[HSEsol] WAl5 (space group R32): atomic volume = 15.0 A^3/atom
[DFT-PBEsol] ordered Sn0.5Si3.5C (space group Cm): atomic volume = 16.8 A^3/atom
[DFT (r2SCAN)] Nb4GaO8 (space group F-43m): atomic volume = 11.9 A^3/atom
[rev-vdW-DF2] TiPt2S3Se3 (space group P3m1): atomic volume = 20.3 A^3/atom
[hybrid DFT (HSE06)] PdIn5 (space group P4/mmm), -0.75% uniaxial strain along [110]: atomic volume = 25.3 A^3/atom
[DFT (LDA)] ZnSnGePAs (space group P1), +2% biaxial strain in the (001) plane: atomic volume = 21.5 A^3/atom
[DFT-PBEsol] LaAg2Sn2 (space group I4/mmm): atomic volume = 23.8 A^3/atom
[DFT (r2SCAN)] CaCrCoC2 (space group I-4m2): atomic volume = 12.3 A^3/atom
[hybrid DFT (HSE06)] Pb2SnSiP4 (space group I-4): atomic volume = 24.8 A^3/atom
[r2SCAN+D3(BJ)] CuSnSb (space group F-43m): atomic volume = 22.6 A^3/atom
[PET-OMat-S (machine-learned potential)] Mg2Cu3Si (space group R-3m): atomic volume = 14.4 A^3/atom
[DFT-PBEsol] Hf5Pd (space group Cmmm), +0.5% uniaxial strain along [100]: atomic volume = 20.0 A^3/atom
[hybrid DFT (HSE06)] La4BiS7 (space group P-4m2), at 2 GPa: atomic volume = 23.3 A^3/atom
[hybrid DFT (HSE06)] LiHgSeH (space group R-3m): atomic volume = 18.7 A^3/atom
[DFT-PBEsol] L12 Pt3Ag, -0.5% uniaxial strain along [110]: atomic volume = 15.3 A^3/atom; vs experimental value: unstrained Pt3Ag (Pm-3m): volume 14.83 Å³/atom (diffraction)
[DFT (r2SCAN)] MnSnSb2O8 (space group Cmmm) (remark: not the ground state): atomic volume = 11.9 A^3/atom